At the r2SCAN level, tetragonal Zr2SrBaO6 in P4/mmm (uniaxial strain ∥ [001]: +2.4%, transverse dimensions constant) shows a mean nearest-neighbor separation of 2.273 angstrom, a shortest center-to-vertex distance in the Zr coordination polyhedron of 2.090 angstrom and a longest Zr bond length in the first coordination shell of 2.139 angstrom. At the PBEsol level, orthorhombic Re4Y2SiGeC2 in Amm2 (+1.6% biaxial strain parallel to (001)) shows a DOS near EF (about ±0.2 eV) of 0.490 states/eV per atom, a total energy per atom referenced to zero strain of 7.933 meV atom⁻¹ and an avg. in-plane stress (+ = tension) of 5.077 GPa. At the PBEsol level, trigonal PdK2C2 in P-3m1 (-2.25% biaxial strain parallel to (10-10)) shows a total energy per atom referenced to zero strain of 12.95 meV atom⁻¹ and an avg. in-plane stress (+ = tension) of -3.547 GPa. According to PBE, tetragonal Zr2TiHfO8 in P-42m (under uniaxial strain of +3% in the [001] direction) has a V/N of 11.2 Å³/atom. According to PBE, tetragonal ScCuRbN2 in P-4m2 (uniaxial strain ∥ [100]: +3%, transverse dimensions constant) has a DOS near EF (about ±0.2 eV) of 0.532 states/eV per atom, a degree of spin polarisation around EF of 19.72 %, a largest local magnetic moment (spin contribution) of 0.189 Bohr magnetons, a total energy per atom referenced to zero strain of 4.670 meV atom⁻¹ and an applied uniaxial stress (σ > 0 for tension) of 2.729 GPa. At the PBEsol level, ScRh6C2Se2 in Pm (+3% biaxial strain in the (010) plane) shows a longest Sc bond length in the first coordination shell of 2.532 angstrom and a perpendicular strain ε⊥ along the (010) normal of -3.586 %. Experimentally, RuNb (P4/mmm) has a volume of 15.21 Å³/atom (diffraction). At the PBE level, tetragonal RuNb in P4/mmm shows a V/N of 16.0 Å³/atom. Experiment gives WSSe (P3m1) an optical gap of 1.84 eV (film, 1 layer, photoluminescence band centre). At the GW (G0W0@PBE) level, hexagonal WSSe in P-6m2 (-2% biaxial strain parallel to (0001)) (remark: doubtful) shows a calculated band gap of 1.31 eV.